First-principles data

- Ag (elemental silver) (space group Fm-3m), (001) face, slab thickness = 8.2 Å: DFT (PBE) (remark: doubtful: it includes the strain energy of another functional's geometry) surface energy 0.78 J/m²; vs observed: Ag (Fm-3m): mean surface energy 1.12 J/m² (solid at melting point)
- SnGeSiN4 (space group Imma), Ga_Ge, 1/4 substitution: DFT (PBE) substitution energy 0.97 eV
- AuSb2 (gold diantimonide) (space group Pa-3), V_Au^{0}, 24 atoms/cell: DFT (PBE) density of states within about 0.4 eV of the Fermi level 0.476 states/eV per atom
- ZrOS (zirconium oxysulfide) (space group P2_13): SevenNet-0+D3(BJ) (machine-learned potential) volume 15.6 Å³ per atom; vs observed: volume 15.40 Å³/atom (diffraction)
- K2NiF4-type Sr2VO4, Bi_V, 1/5 substitution: DFT (r2SCAN) lattice constant a 3.914 Å, lattice constant c 12.74 Å, mean distance from the doped site to its 6 nearest neighbours 2.225 Å, change in volume per atom 6.691 %
- Ga2Al3As4Sb (space group R3m): DFT (PBE) volume 25.0 Å³ per atom
- Ge3SiO8 (space group C2), Bi substituting for Ge (site 2 of 2), 16.7% Bi: DFT (PBEsol) net spin moment of the cell 1 μB, largest spin moment on one atom 0.237 μB
- Ga2S2Se (space group Cc): DFT (PBE) volume 23.8 Å³ per atom
- W2Mo3 (space group C2/m), (100) surface, 19.4 Å film: DFT (r2SCAN) calculated band gap 0.00 eV
- Ge2SiC (space group R3m), (11-20) surface, 3.5 Å film: DFT (PBEsol) (remark: doubtful: it includes the strain energy of another functional's geometry) surface energy 0.76 J/m²
- H4CdZnO4 (space group P2/m), nanosheet, layer count 1: DFT (LDA) calculated smallest direct gap 2.195 eV
- Nb2MoN3 (space group Cmcm): DFT (PBE) density of states within about 0.4 eV of the Fermi level 0.347 states/eV per atom
- CoNiSi4 (space group C2/m): WC density of states within about 0.4 eV of the Fermi level 0.186 states/eV per atom
- PtAl2 (platinum dialuminide), (110)-oriented film, ~8 Å thick: DFT (r2SCAN) work function 4.52 eV
- Ga3NPAs (space group P3m1): SevenNet-l3i5 (machine-learned potential) formation energy -0.17 eV per atom
- alpha-PtO2 (space group P-3m1), sheet, 1 layer: HSE06@PBE calculated smallest direct gap 3.703 eV